DFT results

With DFT (PBEsol), we obtain for cubic Pb3SnCo8Mn4 in No. 221 (uniaxial strain ∥ [001]: -1.6%) an atomic volume of 13.3 Å³ per atom.
With DFT (r2SCAN), we obtain for monoclinic Zn4Ru2Lu3 in No. 12 (fixed La3Ru2Zn4 cell) a mean NN distance of 2.654 Å and an avg. 1NN shell distance (Lu site) of 3.211 Å.
With OFR2, we obtain for SrGe2Te3 in P-3m1 an average electron effective mass of 0.22 m₀.
Calculations on rhombohedral Ba3As2O8 in No. 166 (fixed Ba3Nb2O8 cell) with HSE12s yield a theoretical minimum direct band gap of 6.333 eV.
Calculations on hexagonal Mo2WSe6 in No. 187 with r2SCAN+D3(BJ) yield a directionally averaged hole effective mass (harmonic mean) of 1.056 m₀.
Calculations on cubic SnAuSb in No. 198 with PET-MAD-S 1.6 (machine-learned potential) yield an aggregate compressional wave velocity VP of 3.520 km/s, a polycrystalline shear wave velocity of 1.634 km/s and a θD^el of 187.5 K.
Calculations on VTa2TiN4 in P3m1 (on the lattice of VRu2TiN4) with TM yield a DOS near EF (about ±0.2 eV) of 0.411 states/eV per atom.
With r2SCAN-L, we obtain for hcp aluminum an atomic volume of 15.7 Å³ per atom. In the lab, Al (Fm-3m) shows a volume of 16.60 Å³/atom (diffraction).